fluorite CdF2 (No. 225) | PBEsol | E_f -2.2 eV/atom [experimental value: formation enthalpy -689.7 kJ/mol (fluorite (C1), 298 K)]
Na4IrO4 (I4/m), -1.2% uniaxial strain along [110] | PBE | magnetic moment 0.3 μB per atom
tetragonal PbTiO3 (P4mm), +1.6% biaxial strain in the (110) plane, other dimensions held | LDA (remark: doubtful) | m_e* 0.76 m_0
Cd2ZnCl6 (P-3m1), +3% uniaxial strain along [11-20] | PBE+D4 | m_e* 0.37 m_0
Co2HfSi2 (No. 139), +1.6% uniaxial strain along [001] | PET-OMAD-S (machine-learned potential) | volume per atom 13 Å^3/atom
Ag3Co3Fe2 (No. 99), +1.5% uniaxial strain along [001] | LDA | computed energy gap 0.0 eV
Br4Cl4HfZr (No. 3), +3% uniaxial strain along [100] | PBE+D3(BJ) | cell length a 6.528 Å | b-axis lattice constant 7.558 Å | unit-cell parameter c 6.498 Å | mass density 3.975 g/cc | ⟨d_NN⟩ 2.472 Å | smallest first-neighbour distance of chlorine 2.316 Å
Mo3Nb (No. 166), on the lattice of WMo3 | PBEsol | product of resistivity and electron mean free path in the ab plane 7.825 10⁻¹⁶ Ω m² | ρλ figure of merit for c-axis transport 7.186 10⁻¹⁶ Ω m²
F2O2RbV (No. 62) | PBE+U | magnetic moment 0.0 μB per atom
Ge5N8Si (No. 166), -1.2% uniaxial strain along [1-100] | r2SCAN | cell length a 5.714 Å | unit-cell parameter c 14.11 Å | mass density 6.239 g/cc | ⟨d_NN⟩ 1.900 Å | smallest first-neighbour distance of germanium 1.869 Å | distance from germanium to the furthest atom in its first coordination sphere 1.991 Å
1T-Te2V (No. 164) | LDA (VWN) | density of electronic states g(E) within roughly 0.2 eV on either side of the Fermi level 0.895 states/eV per atom | average Fermi velocity 2.895 10⁵ m/s | max. atomic spin moment m_s 0.001 μ_B
KMgN2Sc (No. 115) | r2SCAN | hole effective mass (harmonic mean over directions) 1.696 m_0 | Hill shear modulus 23.57 GPa | Young's modulus E in the Hill approximation 61.22 GPa | stiffness matrix element C11 133.9 GPa | stiffness matrix element C12 58.23 GPa
CoLa2O6Si (No. 123) | HSEsol | max. atomic spin moment m_s 0.944 μ_B
beta-O7P2Zn2, at 3 GPa | PBE | m_e* 0.42 m_0
AgLu2NaO4 (No. 119) | AM05 | computed energy gap 0.4 eV
Li (No. 229), started as bcc | MEAM (force field) | total energy with respect to the face-centered cubic phase 0.29 meV/atom
Cr2MgO8Si2 (No. 165) | PBE+U | volume per atom 13 Å^3/atom
CrLuO3 (No. 62), at 6 GPa | PBEsol (remark: not the ground state) | cell length a 5.462 Å | b-axis lattice constant 7.351 Å | unit-cell parameter c 5.068 Å | mass density 8.975 g/cc | ⟨d_NN⟩ 1.993 Å | distance from lutetium to the furthest atom in its first coordination sphere 2.586 Å [experimental value: CrLuO3 (orthorhombic perovskite (GdFeO3 type), Pnma): a = 5.502, b = 7.481, c = 5.179 Å (295 K, Pnma setting, neutron powder diffraction, on the paper's own axes)]
Ge7Si4Sn (No. 156) | GFN1-xTB (tight binding) | volume per atom 24 Å^3/atom
CGeSnTi (No. 156), on the lattice of GeSiCSn | AM05 | average Fermi velocity 1.907 10⁵ m/s
Sb2SnZn (No. 122), +1.6% uniaxial strain along [001] | PBEsol | lowest optical-branch frequency at the BZ center (negative for an imaginary mode) 43.87 cm^-1
NbSe4Sn, two-dimensional (2D) nanosheet | LDA | work function Φ 5.5 eV
LaO4P (No. 63) | SevenNet-0 (machine-learned potential) | lowest optical-branch frequency at the BZ center (negative for an imaginary mode) -599.3 cm^-1
Li2Ta2O3Te3 (R3) | r2SCAN (remark: doubtful: it includes the strain energy of another functional's geometry) | E_f -1.3 eV/atom